Simulation summary

SevenNet-0 (machine-learned potential) run on BaFeCO2 (P4/mmm) finished: arithmetic mean of the Voigt and Reuss shear moduli = 45.15 GPa, Young's modulus (Voigt–Reuss–Hill average) = 119.6 GPa, elastic constant C11 = 143.9 GPa, elastic constant C12 = 115.6 GPa, elastic constant C13 = 51.01 GPa, elastic constant C33 = 319.8 GPa
PET-OMat-S (machine-learned potential) run on W (Im-3m), -2% biaxial strain in the (001) plane finished: energy relative to the unstrained structure = 22.27 meV per atom, ⟨σ∥⟩ (tension positive) = -11.20 GPa
SevenNet-0 (machine-learned potential) run on FeCo2 (P-6m2), at 4 GPa finished: volume per atom = 10.5 A^3/atom
rev-vdW-DF2 run on AlBSb2 (C2/m) finished: mean distance between the Sb site and its first-shell neighbors = 2.327 angstrom
r2SCAN meta-GGA run on SiGe (P2_1/m), +2.4% biaxial strain in the (001) plane finished: directional harmonic mean hole mass ⟨1/mh*⟩⁻¹ = 0.144 m₀, energy relative to the unstrained structure = 14.93 meV per atom, ⟨σ∥⟩ (tension positive) = 4.430 GPa
MACE-MPA-0 (machine-learned potential) run on SrSnS3 (Pnma), +4.5% uniaxial strain along [100] finished: volume per atom = 23.9 A^3/atom
GGA-PBEsol run on Cs4MnAs2Cl12 (R-3m), -1.5% uniaxial strain along [1-100] finished: lattice constant c = 35.59 angstrom, ρ = 3.582 g/cc, average nearest-neighbor distance = 2.643 angstrom, distance from chlorine to the closest atom in its first coordination shell = 2.336 angstrom, longest Cl bond length in the first coordination shell = 2.724 angstrom, avg. transverse strain εT = 0.392 %
GFN1-xTB (tight binding) run on HfTi3N4 (C2/m), +4.5% biaxial strain in the (001) plane finished: energy relative to the unstrained structure = 42.63 meV per atom, ⟨σ∥⟩ (tension positive) = 14.31 GPa
PBE+D3(BJ) run on Bi2Te3 (R-3m), -1.5% biaxial strain in the (0001) plane finished: lattice strain Δd/d0 of the (0001) planes = 1.588 %
GW (G₀W₀@PBEsol) run on Al3PAs2 (P3m1), +0.5% biaxial strain in the (0001) plane finished: calculated smallest direct gap = 2.913 eV
GGA-PBEsol run on In2GaAlO6 (P-6m2) finished: cell parameter a = 3.289 angstrom, lattice constant c = 11.96 angstrom, ρ = 6.258 g/cc, average nearest-neighbor distance = 1.963 angstrom
GGA-PBEsol run on tantalum pentoxide (Pmmn), +1.5% biaxial strain in the (001) plane finished: cell parameter a = 3.896 angstrom, unit cell dimension b = 13.19 angstrom, lattice constant c = 3.854 angstrom, ρ = 7.412 g/cc, average nearest-neighbor distance = 1.951 angstrom, distance from tantalum to the closest atom in its first coordination shell = 1.925 angstrom [measured: unstrained Ta2O5 (rhombic): density 8.2 g/cm³]
GGA-PBEsol run on CaSrSn2O6 (Amm2) (remark: without LO-TO splitting) finished: highest-frequency Γ mode without LO–TO splitting = 767 cm^-1
TPSS run on ZrTiO4 (P-4m2), at 10 GPa (remark: doubtful) finished: effective mass of electrons = 1.00 m₀
rigid-ion Morse (force field) run on SnSi2O6 (C2), -3% uniaxial strain along [100] finished: minimum optical phonon frequency ω_min at the Γ point (imaginary modes negative) = 122.6 cm^-1
GGA-PBEsol run on HZO (Pmmn) finished: calculated energy band gap = 4.13 eV
PET-MAD-S 1.6 (machine-learned potential) run on Ta2Ru2IrCo3 (C2/m), -1.5% biaxial strain in the (001) plane finished: volume per atom = 13.1 A^3/atom
LAK run on molybdenum diselenide, 2D form, +1% biaxial strain in its plane finished: energy relative to the unstrained structure = 2.703 meV per atom, average in-plane stress (tensile positive) = 1.313 N/m
GGA-PBE run on K4PbI6 (Pbam) finished: effective mass of electrons = 0.90 m₀
DFT-LDA run on SMoO6 (P42_12) finished: volume per atom = 12.4 A^3/atom [measured: SMoO6 (C2/c): volume 14.02 Å³/atom (diffraction)]
rVV10 run on Ge4SSe3 (Pm), +3.6% uniaxial strain along [100], other dimensions held finished: minimum optical phonon frequency ω_min at the Γ point (imaginary modes negative) = 28.16 cm^-1
MACE-MPA-0 (machine-learned potential) run on Co3Ni3Cd2C2 (P4mm) finished: minimum optical phonon frequency ω_min at the Γ point (imaginary modes negative) = 83.50 cm^-1
r2SCAN meta-GGA run on lead titanate (R3m), on the lattice of BaTiO3 finished: calculated smallest direct gap = 2.826 eV
r2SCAN meta-GGA run on FeCu2 (Fm-3m) finished: electronic DOS in a window of about ±0.2 eV centered on the Fermi energy = 0.732 states/eV per atom, spin polarization P close to the Fermi level = -61.55 %, highest spin moment of any atom = 2.956 Bohr magnetons